First-principles data

Q: What does PBE+D3(BJ) give for β-Si3N4 (P6_3/m, hexagonal)?
A: The CBM effective mass is 0.50 m_e.
Measurements on Si3N4 (amorphous) find an electron mass of 0.5 m_e (film, approximate value).

Q: What does SCAN give for Cd1 Ga2 S4 (Fd-3m, cubic) (lattice fixed to that of CdIn2S4)?
A: The CBM effective mass is 0.09 m_e.
Experimentally, unstrained Cd1 Ga2 S4 (I-4) has an electron mass of 0.19 m_e (single crystal, in the basal plane, 10 K, analysis of measured exciton spectra).

Task: estimate the DFT-PBEsol result for ScHf2TaO8 (I-4) (+2% biaxial strain in the (001) plane).
Answer: CBM effective mass 1.70 m_e

Task: estimate the DFT-PBEsol result for GaAl5P6 (Cm) (-1.6% uniaxial strain along [010]).
Answer: CBM effective mass 0.33 m_e

Task: estimate the mBJ result for Ba1 F6 Sn1 (R-3, rhombohedral).
Answer: CBM effective mass 0.95 m_e

Q: What does DFT-PBE give for Li5SbO5 (C2/m)?
A: The CBM effective mass is 0.55 m_e.

Task: estimate the DFT-PBEsol result for ordered ZnS0.625Se0.375 (P3m1, trigonal).
Answer: CBM effective mass 0.14 m_e

Q: What does DFT-PBEsol give for N8 Sn5 Ti1 (F-43m, cubic)?
A: The CBM effective mass is 0.16 m_e.